Computed values

Formula, Symmetry, System, Method, Remark, Result, measured
MoN, P63/mmc, +1.5% uniaxial strain along [0001], r2SCAN, -, atomic volume 10 Å³/atom, unstrained MoN (P63mc): volume 10.01 Å³/atom (diffraction)
VK2Cl3F, "Immm, no. 71", -, LDA, not the ground state, calculated band-gap energy 0.0 eV, -
HfZrSi, P4/nmm, -, HISS, -, elastic stiffness constant C33 322.1 GPa; elastic stiffness constant C44 89.37 GPa; Poisson's ratio from the Hill-averaged bulk and shear moduli 0.281, -
intermetallic Ni4AuIn3, "P4/mmm, no. 123", -, OFR2, doubtful: it includes the strain energy of another functional's geometry, formation energy -0.1 eV atom⁻¹, -
Co2AlSi (cobalt aluminum silicide), "Fm-3m, no. 225", (110)-plane biaxial strain: +1.6%, LDA, -, net magnetic moment μ 0.2 μ_B/atom, -
NaIn3Sb2Te2, P-4m2, -, r2SCAN+SOC, -, atomic volume 37 Å³/atom, -
Mn2FeSi (manganese iron silicide), "F-43m, no. 216", fixed Mn2FeGe cell, HSE06, -, net magnetic moment μ 2.8 μ_B/atom, -
AlGe3C3N, "Pm, no. 6", -, PBEsol, -, formation energy 0.0 eV atom⁻¹, -